First-principles data

r²SCAN+SOC run on La2AuSi [Amm2] finished: density of states within about 0.2 eV of the Fermi energy = 0.764 states/eV per atom, mean Fermi speed = 2.647 10⁵ m/s
r²SCAN+SOC run on Hf2V2CN2 [Imm2] finished: E_f = -1.09 eV/atom
DFT (r2SCAN) run on AuCN [P6mm] finished: theoretical band-gap energy = 1.12 eV
rMS-RPBEl run on TiRhCuGa [F-43m], (111) plane strained biaxially by +1.2% finished: theoretical band-gap energy = 0.00 eV
DFT (r2SCAN) run on HfTiVN3 [P3m1], (0001) plane strained biaxially by +1.6% finished: lowest optical phonon frequency at Γ (imaginary shown as negative) = 129.4 cm^-1
optB88-vdW run on TiPtSSe3 [Pm] finished: lowest optical phonon frequency at Γ (imaginary shown as negative) = 87.34 cm^-1
PBEsol+D3 run on LuInO3 [Imma] (remark: doubtful: it includes the strain energy of another functional's geometry) finished: E_f = -2.52 eV/atom
WC run on Al3As2P [P3m1] finished: theoretical band-gap energy = 1.26 eV
DFT-PBEsol run on Cs2KRbAu2P2 [Pm] finished: E_f = -0.45 eV/atom
AM05 run on CaPtSi2 [P63/mmc] finished: atomic volume = 17.8 Å³ per atom
DFT (LDA) run on pyroxene-type BiGaO3, -2.4% axial strain in the [001] direction finished: theoretical band-gap energy = 1.85 eV
DFT (LDA) run on PbTl2Se2O8 [R-3m] finished: E_f = -1.13 eV/atom
DFT-PBEsol run on LiO [P42/mnm], (001) plane strained biaxially by -1% finished: atomic volume = 9.5 Å³ per atom [experimental value: unstrained LiO (P63/mmc): volume 8.47 Å³/atom (diffraction)]
DFT (r2SCAN) run on In3BP3As [R3m] (remark: without LO-TO splitting) finished: highest phonon wavenumber at q = 0 (without LO–TO splitting) = 706 cm^-1
PET-OMAD-S (machine-learned potential) run on Au3SbSe4 [I-42m] finished: atomic volume = 26.3 Å³ per atom
r²SCAN+SOC run on Sr2FeNbO6 [Fm-3m] (remark: not the ground state) finished: magnetic moment = 0.50 μB/atom
hybrid DFT (HSE06) run on Nb3Cu2 [I4/mmm] finished: atomic volume = 15.7 Å³ per atom
hybrid DFT (HSE06) run on B2 CoAl, under +1.2% shear between [110] and [001] finished: theoretical band-gap energy = 0.00 eV [experimental value: unstrained CoAl (Pm-3m): band gap 0 eV (metallic, no gap)]
hybrid DFT (HSE06) run on TiTaSi [P4/nmm] finished: atomic volume = 16.4 Å³ per atom
DFT (r2SCAN) run on Li2IrIn [F-43m] finished: electrical resistivity at 300 K = 7.8 μΩ cm
WC run on Ta3W [P2/m] finished: density of states within about 0.2 eV of the Fermi energy = 1.016 states/eV per atom, mean Fermi speed = 4.848 10⁵ m/s
HSE12s run on AlB2-type MgB2 finished: density of states within about 0.4 eV of the Fermi energy = 0.191 states/eV per atom
PET-OMat-S+D3(BJ) (machine-learned potential) run on Al4PAsSb2 [R3m] finished: atomic volume = 25.1 Å³ per atom
TASK run on AuGaSeS [C2] finished: CBM effective mass = 0.67 m₀